| Compound | Space group | System | Method | Remark | Atomic volume [Å^3/atom] | lab value |
|---|---|---|---|---|---|---|
| LuYAl2O6 | P4/mmm | at 3 GPa | LAK | - | 10 | - |
| orthorhombic nickel monosilicide | #62 | - | PBEsol | - | 12 | volume = 12.15 Å³/atom (diffraction) |
| HfZr3O8 | Pmm2 | +1.2% uniaxial strain along [001] | PBEsol | - | 11 | - |
| YAlO3 | Imma | -0.75% uniaxial strain along [100] | r2SCAN | - | 10 | unstrained YAlO3 (P63/mmc): volume = 12.34 Å³/atom (diffraction) |
| orthorhombic ordered Mg$_{0.5}$Zn$_{0.5}$F$_2$ | #65 | - | PET-MAD-S 1.6 (machine-learned potential) | - | 11 | - |
| orthorhombic GaInAsSb | #25 | - | PBE | - | 30 | - |
| trigonal PbGe$_2$C | #156 | P = 6 GPa | rev-vdW-DF2 | - | 18 | - |
| GeTa4C4Sn | P3m1 | - | MACE-MPA-0 (machine-learned potential) | - | 16 | - |
| orthorhombic MgNaHBr$_2$ | #47 | - | PBEsol+D3(BJ) | - | 20 | - |
| hexagonal manganese telluride | #194 | +2% (0001) biaxial strain | PBEsol | - | 22 | unstrained MnTe (Fm-3m): volume = 26.73 Å³/atom (diffraction) |
| monoclinic ordered Ge$_{0.2}$Si$_{0.8}$C | #8 | P = 4 GPa | PBE | - | 11 | - |
| tetragonal RuTiO$_4$ | #113 | +1% [001] uniaxial strain | PBE | - | 11 | - |
| orthorhombic zirconium monosilicide | #65 | - | LDA | - | 17 | ZrSi (Cmcm): volume = 17.49 Å³/atom (diffraction) |
| tetragonal AlTlSe$_2$ | #140 | +2.25% (100) biaxial strain | PBEsol | - | 26 | - |
| cubic RuAl$_3$Ti$_4$ | #229 | - | r2SCAN | doubtful | 16 | - |
| Y6ScInN8 | C2/m | -2.4% uniaxial strain along [001] | LDA | - | 13 | - |
| orthorhombic NbTiO$_4$ | #65 | - | PBE | - | 11 | - |
| tetragonal NbTiPb$_2$O$_6$ | #123 | - | PET-OMat-S (machine-learned potential) | - | 13 | - |
| tetragonal lithium indium oxide | #141 | - | LDA | - | 11 | - |
| orthorhombic Ni$_3$CoSi$_8$ | #65 | -1% [001] uniaxial strain | GFN1-xTB (tight binding) | - | 15 | - |
| rhombohedral ordered Sn$_{0.5}$Ge$_{0.5}$Se | #166 | - | rVV10 | - | 26 | - |
| AuCu3O2 | R-3m | - | PBEsol | - | 14 | - |
| orthorhombic Hg$_2$Cd$_5$SeTe$_6$ | #44 | - | PBE | - | 35 | - |
| monoclinic Ni$_3$PdGeSi$_3$ | #6 | P = 12 GPa | PBE | - | 12 | - |